Computed values

Measurements on unstrained Gd2CuO4 (I4/mmm) find an optical gap of 1.36 eV.
Q: What does hybrid DFT (HSE06) give for Gd2CuO4 (I4/mmm) (-1.6% uniaxial strain parallel to [100])?
A: The theoretical band gap is 0.00 eV.

Q: What does r2SCAN+D3(BJ) give for C2Cl4N3P (Cmcm) (at a pressure of 8 GPa) (remark: without LO-TO splitting)?
A: The ω_max(Γ) is 1586 cm^-1.

Q: What does LAK give for HfNb2NiSi4 (Pm) (remark: doubtful: it includes the strain energy of another functional's geometry)?
A: The ΔHf is -0.43 eV per atom.

Task: estimate the DFT (PBEsol) result for Sc3InGa2Al4As10 (C2).
Answer: CBM effective mass 0.31 m₀

Task: estimate the PET-MAD-S 1.6 (machine-learned potential) result for Nb8Ru (I4/mmm) (remark: without LO-TO splitting).
Answer: ω_max(Γ) 234 cm^-1

Task: estimate the MACE-MPA-0 (machine-learned potential) result for Co7Ag (P-6m2).
Answer: lowest zone-centre optic mode frequency (negative when imaginary) 82.23 cm^-1

Task: estimate the DFT (PBEsol) result for Pd5AuAgIn5 (Cm).
Answer: average distance from the Pd site to its 10 nearest neighbors 2.765 Å

Q: What does r2SCAN-L give for Zr2S (P63/mmc)?
A: The ΔHf is -1.18 eV per atom.

As measured, GdRu2Si2 (I4/mmm) has an ordered moment of 6.98 μB (tetragonal ThCr2Si2-type, for Gd, 5 K, neutron powder diffraction).
Task: estimate the PBEsol+U+SOC result for GdRu2Si2 (I4/mmm).
Answer: near-Fermi-level density of states (DOS, window half-width ≈ 0.2 eV) 0.510 states/eV per atom, largest atomic spin magnetic moment 6.877 Bohr magnetons and maximum magnitude of the site-projected orbital moment 0.002 Bohr magnetons

Q: What does r2SCAN+rVV10 give for Si9C7 (R3m)?
A: The volume is 11.4 Å^3/atom.

Task: estimate the DFT-LDA result for NpAsS (P4/nmm) (+1% biaxial strain in the (001) plane).
Answer: magnetization M 1.20 μ_B/atom

Q: What does HSE06+D3(BJ) give for CN6O (Pnma) (at a pressure of 3 GPa)?
A: The strong-absorption edge at α = 10 × 10⁴ cm⁻¹ is 4.775 eV, the R at 589 nm is 10.95 %, the refractive index n (λ = 589 nm) is 1.989, the 589 nm extinction coefficient is 0.000, the refractive index n (λ = 193 nm) is 1.225 and the 193 nm extinction coefficient is 0.568.

Task: estimate the DFT (r2SCAN) result for ZrAl2N (Cmmm).
Answer: incompressibility 151 GPa

Task: estimate the evGW0@PBEsol result for HfGeN2O (Cc) (biaxially strained by -0.5% in the (001) plane).
Answer: theoretical direct band gap 5.037 eV

Task: estimate the DFT (r2SCAN) result for ZrTi2V6 (C2/m) (at a pressure of 10 GPa).
Answer: near-Fermi-level density of states (DOS, window half-width ≈ 0.2 eV) 1.409 states/eV per atom

Task: estimate the SevenNet-0+D3(BJ) (machine-learned potential) result for Sn2SeSO10 (C2) (at 4.5 GPa).
Answer: volume 12.9 Å^3/atom